Simulation summary

## SrNbNiAs2 in I-4m2, No. 119
SCAN+rVV10 results
formation energy: -0.7 eV per atom

## VCo3Al2 in P4/mmm, No. 123, -1.2% strain applied along the [001] axis
LDA results
magnetic moment: 0.2 μB per atom

## NaYS2 in R-3m, No. 166
mBEEF results
volume: 23 Å³ per atom
experimental value: volume = 22.49 Å³/atom (302 K, diffraction)

## CaZrP2O8 in C2/m
LDA results
electron effective mass: 1.76 electron masses

## Ru2NiAl3 in P-3m1, No. 164, under biaxial strain of +4.5% in the (0001) plane
HSE06 results
remark: without LO-TO splitting
highest zone-center phonon: 381 cm⁻¹

## Cd3ZnTe3S in Pmm2
HSE06 results
highest zone-centre vibration of the computed cell: 255.5 cm⁻¹
energy of mixing from Cd3ZnS4 and Cd3ZnTe4 in the Pmm2 structure: 37.57 meV/atom

## YAu2Si2 in I4/mmm, No. 139, applied [110]–[001] shear of +6.75%
PBEsol results
remark: without LO-TO splitting
highest zone-center phonon: 487 cm⁻¹

## Ga5As4Sb in R3m, No. 160
HISS+SOC results
electron effective mass: 0.07 electron masses

## Mg4LaY in F-43m, No. 216
LDA results
density of states within about 0.2 eV of the Fermi level: 1.053 states/eV per atom

## BaAg2F8 in I422
PBEsol results
remark: doubtful
lattice constant c: 11.89 Å

## TaCu2 in P6/mmm, No. 191
LDA results
volume: 13 Å³ per atom

## Ti6RuTe2 in P-62m, No. 189
PBEsol results
formation energy: -0.5 eV per atom

## HgZn5Te6 in C222, No. 21
PBEsol results
remark: without LO-TO splitting
highest zone-center phonon: 190 cm⁻¹

## Zr6HfAl in P-6m2
HSE06 results
density of states within about 0.2 eV of the Fermi level: 0.548 states/eV per atom
shear modulus (Hill average): 52.56 GPa
Young's modulus (Hill average): 134.5 GPa
elastic constant C11: 167.8 GPa
elastic constant C12: 69.39 GPa
elastic constant C13: 62.48 GPa

## Cd5ZnS4Se2 in P3m1, No. 156
r²SCAN results
lowest optical phonon at the zone centre (negative if imaginary): 23.64 cm⁻¹
mean lattice thermal conductivity at 300 K: 4.471 W/(m K)
lattice thermal conductivity across the c axis at 300 K: 4.869 W/(m K)
mean lattice thermal conductivity at 300 K with a single isotope of each element: 4.568 W/(m K)

## Ca2ZnCd3Ga2Al2 in C2, +2.25% shear strain between [001] and [010]
SevenNet-0 (machine-learned potential) results
lowest optical phonon at the zone centre (negative if imaginary): 33.92 cm⁻¹

## RhNi2Co3 in P4/mmm, No. 123
OFR2 results
remark: doubtful: it includes the strain energy of another functional's geometry
formation energy: 0.1 eV per atom

## CaO2 in Pna21, No. 33, under biaxial strain of -2% in the (001) plane
r²SCAN results
static dielectric constant: 9

## CdHgSe2 in P3m1
MN12-SX results
calculated smallest direct gap: 0.479 eV

## YTlSSe in P-6m2
r²SCAN results
static dielectric constant: 22

## RbLaSeTe in R3m, No. 160
TASK results
electron effective mass: 0.86 electron masses

## V5Pd in Cmmm, No. 65
MEAM (force field) results
remark: doubtful: it relaxed to a cell whose proportions differ from the given one's by over 8%
shear modulus (Hill average): 51.98 GPa
Young's modulus (Hill average): 141.9 GPa
Poisson's ratio (Hill average): 0.365
longitudinal speed of sound in a polycrystal: 5.882 km/s
transverse speed of sound in a polycrystal: 2.709 km/s
elastic Debye temperature: 376.1 K

## hexagonal-diamond Ge in P63/mmc, No. 194, -1.5% strain applied along the [1-100] axis
GFN1-xTB (tight binding) results
volume: 24 Å³ per atom
experimental value: unstrained Ge (Fd-3m): volume = 22.64 Å³/atom (298 K, diffraction)

## AlB2N3 in P63mc, No. 186
r²SCAN results
lattice constant a: 2.749 Å
lattice constant c: 13.59 Å
density: 3.385 g/cm³
mean distance to the nearest neighbour: 1.598 Å
shortest distance from B to its first shell of neighbours: 1.522 Å
longest distance from B to its first shell of neighbours: 1.676 Å

## In2GaN3 in P3m1, No. 156
r²SCAN results
lowest optical phonon at the zone centre (negative if imaginary): 71.20 cm⁻¹

## Co4PtNi in P6/mmm, at 12 GPa
PBEsol results
lowest optical phonon at the zone centre (negative if imaginary): 49.94 cm⁻¹

## SrCaCu2 in Amm2, No. 38
PBEsol results
remark: without LO-TO splitting
highest zone-center phonon: 185 cm⁻¹

## LaPd2Al in R-3m, No. 166
optB88-vdW results
density of states within about 0.2 eV of the Fermi level: 0.566 states/eV per atom
mean Fermi velocity: 5.350 10⁵ m/s

## In3Al2P2Sb3 in R3m, No. 160
PBEsol results
lowest optical phonon at the zone centre (negative if imaginary): 26.80 cm⁻¹

## Sr2Ni2Ru2Si3Ge in C2
LDA results
density of states within about 0.2 eV of the Fermi level: 0.405 states/eV per atom

## antifluorite Li2Te in Fm-3m, No. 225, under biaxial strain of -0.5% in the (001) plane
r2SCAN+D3(BJ) results
static dielectric constant: 8

## TaVGa2 in Amm2, No. 38, +1.6% (001) biaxial strain, out-of-plane dimension fixed
MS-PBEl results
density of states within about 0.2 eV of the Fermi level: 0.347 states/eV per atom
mean Fermi velocity: 3.386 10⁵ m/s
energy relative to the unstrained cell: 8.828 meV/atom
mean in-plane stress, positive in tension: 5.561 GPa